Calculated properties

## SiP2O6F2 in P-3, +1.5% biaxial strain in the (0001) plane, other dimensions held
r²SCAN+D3(BJ) results
electron effective mass: 0.55 m₀

## Ga3AsTe3 in #160, at a pressure of 3 GPa
HSE results
electronic density of states near the Fermi level (within about 0.2 eV): 0.205 states/eV per atom

## CrRbSe2 in #15
SCAN0 results
maximum local spin moment: 2.798 μB

## tiemannite (HgSe)
r²SCAN results
bulk modulus B: 50 GPa
expt.: bulk modulus = 50 GPa (zincblende)

## Cu8Mo in #139
HISS results
computed energy gap: 0.00 eV

## Gd3Si2 in #127
r²SCAN results
lowest Γ-point phonon frequency excluding acoustic modes (imaginary reported as negative): 73.98 cm-1

## PdCo in #62
HSEsol results
atomic volume: 13.5 Å3/atom

## Cu6WTi2 in #191
EAM (force field) results
bulk modulus B: 125 GPa

## CuIrTi2Hf2 in #123, (001) in-plane biaxial strain of -3.6%, no out-of-plane cell relaxation
r²SCAN results
electronic density of states near the Fermi level (within about 0.2 eV): 0.426 states/eV per atom
E(ε) − E(0): 52.59 meV/atom
⟨σ∥⟩ (tension positive): -14.96 GPa

## In2ScSiO2 in #15, at a pressure of 1 GPa
r²SCAN results
electronic density of states near the Fermi level (within about 0.4 eV): 0.228 states/eV per atom

## 2H-LiTaS2 in P63/mmc
PET-OMAD-S (machine-learned potential) results
atomic volume: 15.3 Å3/atom

## CrBiCl6 in #5
rVV10 results
E_form: -1.24 eV atom⁻¹

## Ga8CoLa2 in #123
MS2 results
electronic density of states near the Fermi level (within about 0.4 eV): 0.398 states/eV per atom

## InGa3AsBi3 in #38
BEEF-vdW results
Voigt–Reuss–Hill shear modulus: 15.72 GPa
VRH-averaged elastic modulus E: 40.82 GPa
Hill-averaged Poisson ratio: 0.298
aggregate compressional wave velocity VP: 2.935 km/s
aggregate shear-wave velocity VS: 1.573 km/s
Debye temperature from elastic wave velocities: 162.2 K

## Ni2WSi3 in #26, (100) biaxial strain, ε = +0.75%
SCAN+rVV10 results
electronic density of states near the Fermi level (within about 0.4 eV): 0.244 states/eV per atom

## PtFeMnTi in #216, (001) biaxial strain, ε = +2.25%
GGA-PBEsol results
orbital magnetic moment μL of the most magnetic species: 0.023 μB
E(ε) − E(0): 7.110 meV/atom
⟨σ∥⟩ (tension positive): 4.292 GPa

## IrTaGe in #111
PET-MAD-S 1.6 (machine-learned potential) results
E_form: -0.41 eV atom⁻¹

## Sn2FeBa3O9 in #164, under uniaxial strain of +1.6% in the [11-20] direction, other dimensions fixed
optPBE-vdW results
electronic density of states near the Fermi level (within about 0.4 eV): 0.146 states/eV per atom
degree of spin polarisation around EF: 38.99 %
maximum local spin moment: 3.209 μB
E(ε) − E(0): 2.357 meV/atom
axial stress under uniaxial loading (tensile positive): 3.612 GPa

## L12 Sn3La in #221
GGA-PBEsol results
atomic volume: 26.5 Å3/atom
expt.: volume = 27.34 Å³/atom (diffraction)

## Ir3MoHf4 in #139
HSE results
remark: doubtful: it includes the strain energy of another functional's geometry
E_form: -0.92 eV atom⁻¹

## CH8N4O4Te in P-1, +2% biaxial strain in the (100) plane
r²SCAN+D3(BJ) results
directional harmonic mean hole mass ⟨1/mh*⟩⁻¹: 2.756 m₀
E(ε) − E(0): 0.226 meV/atom
⟨σ∥⟩ (tension positive): 0.181 GPa

## Al4InAs4Sb in #119, at a pressure of 8 GPa
GGA-PBEsol results
computed energy gap: 0.93 eV

## Mn6CN2 in #162, at a pressure of 15 GPa
GGA-PBEsol results
atomic volume: 8.8 Å3/atom

## Co2Fe13 in #12
GGA-PBEsol results
E_form: 0.00 eV atom⁻¹